At the PBEsol+D3(BJ)-ATM level, Cs2NaInH6 in Fm-3m (at 3 GPa) shows a static dielectric constant of 9.
At the DFT-r2SCAN level, GeO4Zn2 in Cmc21 shows a static dielectric constant of 24. Experimentally, GeO4Zn2 (R-3) has a static permittivity of 7.02 (polycrystal, infrared dispersion analysis).
According to r2SCAN+rVV10, W2Se3Te in P3m1 (+3% biaxial strain in the (0001) plane) has a strain normal to the (0001) plane of -1.337 %.
According to EAM (force field), Ag3Ni2Ti3 in P-62m has a lowest optical phonon at the zone centre (negative if imaginary) of 58.49 cm⁻¹.
At the DFT-HSE06 level, GaP2 in Pa-3 (keeping the SiP2 lattice) (remark: doubtful) shows a density of states within about 0.4 eV of the Fermi level of 0.333 states/eV per atom.
According to AFQMC, AlO3Si in P-31m has a cohesive energy of 6.151 eV/atom.
According to DFT-HSE06, AgInSn in R-3m (remark: doubtful: it includes the strain energy of another functional's geometry) has a formation energy of 0.1 eV/atom.
According to DFT (LDA), In4N3Sb in Pm has a formation energy of 0.1 eV/atom.
According to optB88-vdW+SOC, Cu3Mn in R-3m (remark: not the ground state) has a density of states within about 0.2 eV of the Fermi level of 0.622 states/eV per atom, a largest spin moment on one atom of 3.314 μB and a largest orbital moment on one atom, in size of 0.007 μB.
According to DFT-PBEsol, CN5V6 in P-3m1 has a volume of 9 Å³/atom.
According to rVV10, Ag3Ga3S3SeTe2 in P31m has a volume of 25 Å³/atom.
At the HSE06+D3(BJ) level, PSi in C2/m (-1.5% uniaxial strain parallel to [010]) shows a computed smallest direct gap of 1.454 eV, an energy relative to the unstrained cell of 2.351 meV/atom and a uniaxial stress, positive in tension of -2.685 GPa. When unstrained PSi (Cmc21) is measured, the band gap is 1.71 eV.